Calculated properties

1. monoclinic In5Ga3P3Sb5 in Pm: PET-OMAD-S (machine-learned potential) volume per atom 28.6 Å3/atom
2. chalcopyrite ZnSnAs2 in I-42d, under 6 GPa: PET-OMat-S (machine-learned potential) volume per atom 24.0 Å3/atom; vs experimental value: ZnSnAs2 (I-42d) at ambient pressure: volume = 25.04 Å³/atom (diffraction)
3. CoPt2Cu2 in R3m: PET-OMat-S (machine-learned potential) volume per atom 13.4 Å3/atom
4. hexagonal Cd3Al in P-6m2: DFT-PBE volume per atom 21.2 Å3/atom
5. orthorhombic ordered AgIn0.5Al1.5 in Fmm2: vdW-DF volume per atom 20.7 Å3/atom
6. cubic AgIn5Se8 in F-43m: PET-OMAD-S (machine-learned potential) volume per atom 26.0 Å3/atom; vs experimental value: AgIn5Se8 (P-42m): volume = 27.86 Å³/atom (diffraction)
7. hexagonal In2GaAlO6 in P-6m2: DFT-PBE volume per atom 11.6 Å3/atom
8. Ge7S2Se5 in C2/m: DFT-PBEsol volume per atom 20.7 Å3/atom
9. In3P2As in P3m1: DFT-PBE volume per atom 27.5 Å3/atom
10. tetragonal Ge2HfZrO6 in I4mm, under 6 GPa: DFT-PBE volume per atom 13.4 Å3/atom
11. orthorhombic WCrSi4 in Cmmm, under biaxial strain of -0.8% in the (001) plane: DFT (LDA) volume per atom 12.3 Å3/atom
12. tetragonal AsGa2AlN4 in P-4m2, under 12 GPa: r2SCAN+D4 volume per atom 11.3 Å3/atom